Computed values

formula; space group; case; method; remark; result; measured
As2Se3; -; neutral selenium on the arsenic site (Se_As) in a sheet, 30-atom supercell; HSE06@PBE; doubtful; electron affinity 4.2 eV; -
monoclinic ordered InAs0.5Sb0.5; Cm; -; PET-OMat-S (machine-learned potential); -; cell volume per atom 26 A^3/atom; -
hexagonal ordered TiSi0.5Ge0.5(010) slab; P-6m2; 5.2 Å thick layer; GGA-PBEsol; -; "mean nearest-neighbour distance 2.512 angstrom; distance between the top and bottom atomic planes of the slab 3.942 angstrom; shortest interatomic distance 2.496 angstrom"; -
rhombohedral ordered Sn0.125Si0.375Ge0.5; R3m; neutral silicon on the tin site (Si_Sn), 32-atom supercell, referenced to the pure elements; GGA-PBE; -; formation energy -0.3 eV; -
Co2GeSi; P21; neutral N interstitial, 32-atom cell, from the pure elements; GGA-PBEsol; -; formation energy 2.3 eV; -
stishovite (SiO2); -; (100) surface, 18.9 Å thick layer; HSEsol; -; electron affinity 3.5 eV; SiO2 (amorphous): electron affinity 0.9 eV (300 K, approximate)
Heusler SnCo2Zr(110) slab; -; 6.6 Å thick layer; r2SCAN+rVV10; -; magnetic moment 0.4 μ_B/atom; -
AuCuFe2Bi2; -; (001) film, about 8 Å thick; GGA-PBE; -; "a 3.866 angstrom; mean nearest-neighbour distance 2.697 angstrom; out-of-plane distance between the outermost atoms 5.168 angstrom"; -
monoclinic ordered In0.5Ga0.5Sb(010) slab; Cm; 5.8 Å thick layer; GGA-PBE; -; "mean nearest-neighbour distance 2.938 angstrom; distance between the top and bottom atomic planes of the slab 3.590 angstrom; shortest interatomic distance 2.884 angstrom"; -
rhombohedral AlScMgO4; R3m; -; revPBE; doubtful: it includes the strain energy of another functional's geometry; formation energy from the elements -3.0 eV per atom; -
orthorhombic Zn2CdMgO4; Amm2; silver replacing cadmium (Ag_Cd), 25% Ag-doped; r2SCAN0+D4; -; "theoretical energy gap between occupied and unoccupied states 2.308 eV; net μ_spin per cell 1 Bohr magnetons; maximum atom-resolved spin moment 0.365 Bohr magnetons"; -
trigonal Ga4TeSe2S; P3m1; zinc replacing gallium (Zn_Ga) (site 3 of 4), 1/16 substitution; LDA; doubtful: a missing or small moment may come from starting with too little spin, or none; "net μ_spin per cell 0.000 Bohr magnetons; maximum atom-resolved spin moment 0.000 Bohr magnetons"; -
trigonal ordered Mg0.5Zn0.5O; P3m1; -; MACE-MPA-0 (machine-learned potential); -; K0 126 GPa; -
hexagonal TaMo2NbS8; P-6m2; neutral sulfur on the molybdenum site (S_Mo), 36-atom supercell, referenced to the pure elements; LDA; doubtful: it includes the strain energy of another functional's geometry; formation energy 5.2 eV; -
KAlF4; I-4m2; (100) surface, 18.3 Å film; PW91; -; electron affinity 2.7 eV; -
ZrSn2PtSe8; P2/m; -; r2SCAN+D3(BJ); -; formation energy from the elements -0.7 eV per atom; -
kesterite-type SnZnCu2S4; -; mercury replacing zinc (Hg_Zn), 1/4 substitution; GGA-PBEsol; -; "a 5.407 angstrom; unit-cell parameter c 10.83 angstrom; average of the 4 shortest interatomic distances from the doping site 2.523 angstrom; ΔV_atom/V_atom 1.772 %"; -
rhombohedral NbTaLi2O6; R3; neutral niobium monovacancy (V_Nb), 40-atom supercell; GGA-PBEsol; -; "theoretical width of the largest electronic gap close to EF 2.180 eV; theoretical energy gap between occupied and unoccupied states 0.000 eV"; -
orthorhombic PdTiSi2; Pmn2_1; -; PET-MAD-S 1.6 (machine-learned potential); without LO-TO splitting; highest Γ-point phonon frequency 379 1/cm; -
rhombohedral ordered W0.25Mo0.75(0001) slab; R-3m; 3.7 Å thick layer; GGA-PBEsol; -; density of states within about 0.2 eV of the Fermi energy 1.473 states/eV per atom; -
tetragonal SnBeP2(110) slab; I-42d; 7.6 Å thick layer; HSE06@PBE; -; electron affinity 4.3 eV; -
rhombohedral GeCrTe3; R-3; 2D slab, 1L; HSE; -; theoretical band gap Eg 1.0 eV; bulk GeCrTe3 (R-3): band gap 0.6 eV (indirect, approximate)
rhombohedral Bi2Te3; R-3m; 2D slab, 2-layer; HSE; -; theoretical band gap Eg 0.9 eV; Bi2Te3 (rhombohedral tetradymite, R-3m): band gap 0.14 eV (film, 10 layers, 300 K, ARPES)
tetragonal Ga3Zr(100) slab; I4/mmm; 7.7 Å thick layer; GGA-PBEsol; -; theoretical band gap Eg 0.0 eV; -